Calculated properties

Formula & Symmetry & System & Theory & Remark & Result & measured \\
\hline
monoclinic ordered Ba$_{0.5}$Sr$_{0.25}$Ca$_{0.25}$Te & P2/m, monoclinic & - & DFT (PBEsol) & - & hole effective mass (harmonic mean over directions) 0.343 m0; Hill shear modulus 19.85 GPa; Young's modulus (Voigt–Reuss–Hill average) 50.02 GPa; Hill-averaged Poisson ratio 0.260; isotropic aggregate V$_{P}$ 3.488 km s⁻¹ & - \\
tetragonal Cs$_{3}$MnO$_{4}$ (cesium manganese oxide) & I$\bar{4}$2m, tetragonal & - & rSCAN & doubtful & hole effective mass (harmonic mean over directions) 3.665 m0 & - \\
triclinic C$_{13}$H$_{12}$N$_{2}$O$_{2}$ & P$\bar{1}$, triclinic & +2.4% biaxial strain in (001), no Poisson relaxation & r²SCAN+D3(BJ) & - & hole effective mass (harmonic mean over directions) 4.683 m0; elastic strain energy 0.574 meV atom⁻¹; average in-plane stress (tensile positive) 0.384 GPa & - \\
monoclinic PbCd$_{4}$S$_{3}$Se$_{2}$ & C2/m, monoclinic & - & DFT (PBEsol) & doubtful: the gap is so narrow that the bands may be inverted & hole effective mass (harmonic mean over directions) 0.370 m0 & - \\
triclinic C$_{6}$H$_{16}$Al$_{2}$Cl$_{4}$N$_{2}$ & P$\bar{1}$, triclinic & at 1.5 GPa & rVV10 & - & hole effective mass (harmonic mean over directions) 2.455 m0 & - \\
orthorhombic ordered Ga$_{0.2}$Al$_{0.8}$Sb$_{0.2}$As$_{0.8}$ & Imm2, orthorhombic & - & HLE17 & - & hole effective mass (harmonic mean over directions) 0.362 m0 & - \\
tetragonal Ga$_{2}$TeSe$_{4}$ & I4/m, tetragonal & uniaxial strain ∥ [001]: +1% & GLLB-SC & - & hole effective mass (harmonic mean over directions) 1.329 m0 & - \\
tetragonal Rb$_{2}$SI$_{4}$ & I4/mmm, tetragonal & with the lattice vectors of Rb$_{2}$SBr$_{4}$ & rSCAN & - & hole effective mass (harmonic mean over directions) 0.558 m0 & - \\
La3Ga5SnO14 & P321 & -3% biaxial strain in the (0001) plane, other dimensions held & r2SCAN meta-GGA & doubtful & hole effective mass (harmonic mean over directions) 3.264 m0 & - \\
orthorhombic ordered In$_{0.2}$Ga$_{0.4}$Al$_{0.4}$P & C222$_{1}$, orthorhombic & - & TM & - & hole effective mass (harmonic mean over directions) 0.320 m0 & - \\
triclinic ordered Al$_{0.5}$Ga$_{0.5}$PTe$_{2}$Se$_{2}$ & P1, triclinic & uniaxial strain ∥ [100]: -0.5% & HISS & doubtful & hole effective mass (harmonic mean over directions) 0.478 m0 & - \\
rhombohedral ordered In$_{0.5}$Al$_{0.5}$Sb & R3m, rhombohedral & biaxially strained by -1% in the (0001) plane & mBJ & - & hole effective mass (harmonic mean over directions) 0.159 m0 & - \\
Ca2Ti2SnO8 & C2/m & +3% uniaxial strain along [001], other dimensions held & DFT-LDA & - & hole effective mass (harmonic mean over directions) 2.524 m0 & - \\
monoclinic ordered LiSn$_{0.5}$Ge$_{0.5}$Se$_{2}$ & Cm, monoclinic & with the lattice vectors of Li$_{2}$SnGeS$_{4}$ & SCAN+rVV10 & - & hole effective mass (harmonic mean over directions) 0.269 m0 & - \\
GeBr4 & I-42m & - & r²SCAN+D3(BJ)-ATM & - & hole effective mass (harmonic mean over directions) 1.701 m0 & - \\
orthorhombic B$_{8}$P$_{6}$SbAs & Amm2, orthorhombic & uniaxial strain ∥ [001]: -3.6% & GFN1-xTB (tight binding) & - & hole effective mass (harmonic mean over directions) 0.221 m0; elastic strain energy 12.26 meV atom⁻¹; uniaxial stress (tension positive) -8.484 GPa & - \\
tetragonal CaIn$_{2}$O$_{4}$ (calcium indium oxide) & I4/mmm, tetragonal & - & r2SCAN meta-GGA & - & hole effective mass (harmonic mean over directions) 1.611 m0 & - \\
2H-WTe2 & P63/mmc & - & r²SCAN+rVV10 & doubtful & hole effective mass (harmonic mean over directions) 0.466 m0 & - \\
monoclinic C$_{4}$H$_{9}$N$_{5}$ & C2/c, monoclinic & -1.5% biaxial strain in (001), no Poisson relaxation & SG4 & doubtful & hole effective mass (harmonic mean over directions) 3.379 m0 & - \\
orthorhombic F & Fmmm, orthorhombic & at 6 GPa & r²SCAN+rVV10 & doubtful & hole effective mass (harmonic mean over directions) 2.476 m0 & - \\
orthorhombic CsPbBr$_{3}$ & - & - & r2SCAN meta-GGA & - & hole effective mass (harmonic mean over directions) 1.569 m0 & hole mass 0.24 m_e (single crystal, angle-resolved photoelectron spectroscopy) \\
orthorhombic Tl$_{2}$PdF$_{3}$Br & Amm2, orthorhombic & shear strain of +4.5% between the [001] and [100] directions & r2SCAN meta-GGA & doubtful & hole effective mass (harmonic mean over directions) 2.385 m0 & - \\
hexagonal LiS (lithium sulfide) & P6$_{3}$/mmc, hexagonal & +4.5% biaxial strain in (0001), no Poisson relaxation & TPSS & - & hole effective mass (harmonic mean over directions) 0.920 m0 & - \\
C10H5ClF2As2OS & P-1 & - & mTASK & - & hole effective mass (harmonic mean over directions) 2.623 m0 & - \\
BiSbS$_{3}$ & - & freestanding sheet & DFT (PBEsol) & - & hole effective mass (harmonic mean over directions) 0.710 m0 & - \\
ilmenite-type ZnGeO$_{3}$ & - & shear strain of +4.5% between the [1$\bar{1}$00] and [0001] directions & r2SCAN meta-GGA & doubtful & hole effective mass (harmonic mean over directions) 2.479 m0 & - \\
Ba3CdO4 & Cmmm & - & r2SCAN meta-GGA & doubtful & hole effective mass (harmonic mean over directions) 0.882 m0 & - \\
trigonal InAl$_{5}$N$_{6}$ (indium aluminum nitride) & P3m1, trigonal & biaxially strained by -2% in the (0001) plane & r2SCAN meta-GGA & - & hole effective mass (harmonic mean over directions) 0.794 m0; elastic strain energy 12.83 meV atom⁻¹; average in-plane stress (tensile positive) -9.247 GPa & - \\
rhombohedral PbCd$_{3}$S$_{2}$Se$_{2}$ & R3m, rhombohedral & - & DFT (PBEsol) & - & hole effective mass (harmonic mean over directions) 0.651 m0 & - \\
monoclinic C$_{6}$H$_{4}$Br$_{2}$O$_{2}$Te & Pc, monoclinic & with the lattice vectors of C$_{6}$H$_{4}$Br$_{2}$O$_{2}$Se & MS0 & - & hole effective mass (harmonic mean over directions) 1.938 m0 & - \\
monoclinic In$_{3}$Ga$_{2}$AlP$_{6}$ (indium gallium aluminum phosphide) & Pm, monoclinic & shear strain of +4.5% between the [010] and [100] directions & r2SCAN meta-GGA & - & hole effective mass (harmonic mean over directions) 0.253 m0; elastic strain energy 8.155 meV atom⁻¹; shearing stress (τ) 2.536 GPa & - \\
triclinic C$_{6}$H$_{14}$Fe$_{2}$N$_{4}$O$_{4}$Se$_{2}$ & P$\bar{1}$, triclinic & - & LDA+U & - & hole effective mass (harmonic mean over directions) 2.551 m0 & - \\